Computed values

1. ZrKCs2OBr5 [I4mm]: r2SCAN+rVV10 (remark: doubtful) CBM effective mass 1.77 m0
2. GaInSSe [Pm]: PBEsol+D3(BJ) CBM effective mass 0.14 m0
3. Cd2HgZnSe4 [Amm2]: r²SCAN CBM effective mass 0.06 m0
4. In8TaHf3 [I4/mmm]: MACE-MPA-0 (machine-learned potential) bulk modulus B 83 GPa
5. Au3Rb2CsAs2 [R-3m]: SCAN directional harmonic mean hole mass ⟨1/mh*⟩⁻¹ 0.567 m0
6. cubic double perovskite MnSr2TeO6: PET-OMat-S (machine-learned potential) (remark: not the ground state) frequency of the lowest Γ-point optical mode (negative values denote imaginary frequencies) -140.3 cm-1
7. Zn2Cd4STe5 [P3m1]: r2SCAN+D3(BJ)-ATM CBM effective mass 0.14 m0
8. Cd4MgTe5 [R3m]: GGA-PBEsol C13 27.40 GPa, C33 64.86 GPa, C44 11.72 GPa, Poisson's ratio (Voigt–Reuss–Hill average) 0.348, polycrystalline longitudinal sound velocity 3.277 km s⁻¹, speed of sound (shear waves, polycrystal) 1.581 km s⁻¹
9. CaMgRh2N2 [P4/mmm]: PET-OMAD-S (machine-learned potential) (remark: without LO-TO splitting) highest optical phonon frequency at Γ 756 cm-1
10. Ga4P3N [Pm-3m]: GGA-PBEsol mean atomic volume 14.9 Å³ per atom
11. Sc3Tl2InSe6 [C2/m]: r²SCAN directional harmonic mean hole mass ⟨1/mh*⟩⁻¹ 0.240 m0
12. CuNiPtSc [Pmmm]: r²SCAN mean atomic volume 13.9 Å³ per atom
13. Bi2AgPt [P-3m1]: AM05 calculated band-gap energy 0.00 eV
14. Al4PAs2Sb [I-42m]: HSE mean atomic volume 23.7 Å³ per atom
15. CuMgF4 [P21/c]: SevenNet-l3i5 (machine-learned potential) heat of formation -2.55 eV/atom
16. RbHgInF6 [P312]: r²SCAN mean atomic volume 19.7 Å³ per atom
17. rutile stannic oxide, -1.5% axial strain in the [110] direction: rigid-ion Morse (force field) total energy per atom referenced to zero strain 3.358 meV atom⁻¹, σ_uniaxial (tensile > 0) -6.099 GPa
18. Rh4As4Te3S [Cm]: vdW-DF-cx electronic DOS in a window of about ±0.4 eV centered on the Fermi energy 0.175 states/eV per atom
19. CsCl-type RuV, biaxially strained by +3% in the (110) plane: TM calculated band-gap energy 0.00 eV [measured: unstrained RuV (CsCl type, Pm-3m): band gap = 0 eV (a metal, no gap)]
20. MgHg3S4 [P3m1], +6.75% shear strain between [1-100] and [0001]: HSE calculated band-gap energy 0.95 eV
21. WNbO4 [P2/m]: HSE electronic DOS in a window of about ±0.2 eV centered on the Fermi energy 0.327 states/eV per atom
22. InGeSbSe4 [R3m], +2.25% shear, axes [11-20] and [0001]: r2SCAN+rVV10 average nearest-neighbor distance 2.704 angstrom, shortest In–neighbor distance in the first coordination shell 2.678 angstrom, longest In–X distance (X = first-shell neighbor) 2.903 angstrom
23. AuNa2F [R-3m]: GGA-PBEsol calculated band-gap energy 0.00 eV
24. Cs2H2FCl3 [Fmm2], -2.4% axial strain in the [100] direction: DFT-LDA calculated band-gap energy 4.89 eV
25. KCsSe [P42/mmc]: r²SCAN directional harmonic mean hole mass ⟨1/mh*⟩⁻¹ 1.995 m0
26. SnAlRe [I4mm]: HSE calculated lowest direct bandgap 1.552 eV
27. K2Ca2PAs [P4mm]: PET-OMat-S (machine-learned potential) mean atomic volume 32.8 Å³ per atom
28. ZnCd2SnO4 [Imma]: HSE calculated lowest direct bandgap 1.360 eV
29. Ga3PSb2 [P3m1], +4.5% shear, axes [0001] and [11-20]: PET-OMat-S (machine-learned potential) frequency of the lowest Γ-point optical mode (negative values denote imaginary frequencies) 38.81 cm-1
30. tetragonal barium dioxide, +1.5% shear, axes [001] and [110]: GGA-PBEsol (remark: without LO-TO splitting) highest optical phonon frequency at Γ 919 cm-1 [measured: unstrained BaO2 (I4/mmm): highest zone-centre phonon = 843 cm⁻¹ (powder, Raman)]
31. BiCdBaH [P3m1]: GGA-PBEsol (remark: without LO-TO splitting) highest optical phonon frequency at Γ 1078 cm-1
32. Cd3PbSe4 [R3m]: DFT-LDA CBM effective mass 0.20 m0